{"formula": "InAg", "sg": "Pmma, No. 51", "xc": "HSE03", "mean atomic volume [Å³/atom]": 20.8}
{"formula": "Cs4RbCuSb2", "sg": "R-3m, No. 166", "xc": "DFT-r2SCAN", "mean atomic volume [Å³/atom]": 44.2}
{"formula": "Y2Ag2Mg3", "sg": "C2/m, No. 12", "xc": "DFT-r2SCAN", "mean atomic volume [Å³/atom]": 23.3}
{"formula": "Sb2SeTe2", "sg": "P2/m, No. 10", "xc": "PET-OMAD-S+D3(BJ) (machine-learned potential)", "mean atomic volume [Å³/atom]": 28.0, "experiment": "Sb2SeTe2 (R-3m): volume 30.32 Å³/atom (302 K, diffraction)"}
{"formula": "BiSe2", "sg": "C2/m, No. 12", "xc": "PET-OMAD-S+D3(BJ) (machine-learned potential)", "mean atomic volume [Å³/atom]": 24.9}
{"formula": "La2PtSi", "sg": "P2_1/m, No. 11", "xc": "DFT-r2SCAN", "mean atomic volume [Å³/atom]": 26.1}
{"formula": "Al2Te3", "sg": "I4_1md, No. 109", "xc": "DFT-HSE06", "mean atomic volume [Å³/atom]": 35.8}
{"formula": "Au2Cu2Al3InTe8", "sg": "C2, No. 5", "xc": "DFT-r2SCAN", "mean atomic volume [Å³/atom]": 29.4}
{"formula": "Hf2TiMoSi2", "sg": "P21/m", "xc": "DFT-PBEsol", "mean atomic volume [Å³/atom]": 16.5}
{"formula": "Ta2Mo2C3", "sg": "C2/m, No. 12", "xc": "PET-OMat-S (machine-learned potential)", "mean atomic volume [Å³/atom]": 12.0}
{"formula": "AlZrSe", "sg": "P4/nmm, No. 129", "xc": "DFT-PBEsol", "mean atomic volume [Å³/atom]": 20.1}
{"formula": "K2PbSnGeSe4", "sg": "Cm, No. 8", "xc": "MACE-MPA-0 (machine-learned potential)", "mean atomic volume [Å³/atom]": 31.1}
{"formula": "Fe4PdNi5", "sg": "Pmmm, No. 47", "xc": "DFT-r2SCAN", "mean atomic volume [Å³/atom]": 11.5}
{"formula": "HfSb", "sg": "P2_13, No. 198", "xc": "r2SCAN+SOC", "mean atomic volume [Å³/atom]": 22.0}
{"formula": "YTiCu5Pd", "sg": "Pmm2, No. 25", "xc": "HSE12s", "mean atomic volume [Å³/atom]": 15.2}
{"formula": "SrAl2Ge2O8", "sg": "P-3", "xc": "DFT-PBEsol", "mean atomic volume [Å³/atom]": 14.6}